r²SCAN run on ZnCdSSe (space group Pmm2), (010) plane strained biaxially by -1% finished: calculated energy gap = 1.34 eV; vs expt.: Cd0.5Zn0.5S0.5Se0.5 (wurtzite, P63mc): band gap = 2.45 eV (film, 300 K, optical transmission)
HSE run on In2PAs (space group P-4m2), +3% uniaxial strain along [001] finished: calculated energy gap = 0.79 eV
HSE run on tetragonal BaO2 (space group I4/mmm), ε = +2% along [100], all other strain components zero finished: calculated energy gap = 3.70 eV
r²SCAN run on HfZrGe2O8 (space group I-4) finished: calculated energy gap = 4.51 eV
r²SCAN+SOC run on TaGeSi (space group Fdd2) finished: calculated energy gap = 0.00 eV; vs expt.: TaGeSi (phase not stated): band gap = 0 eV (metallic, no gap)
AM05 run on Pd3La7 (space group P63mc) finished: calculated energy gap = 0.00 eV; vs expt.: band gap = 0 eV (a metal, no gap)
WC run on ordered Mg0.5Zn0.5O (space group P3m1), P3m1 chemical order, 17% hetero-pairs finished: calculated energy gap = 1.26 eV; vs expt.: Mg0.5Zn0.5O (alloy, P63mc): band gap = 4.5 eV (film)
GW (G0W0 from PBE) run on NaK2Cl3 (space group P-3m1), (0001) plane strained biaxially by -2.4% finished: calculated energy gap = 7.93 eV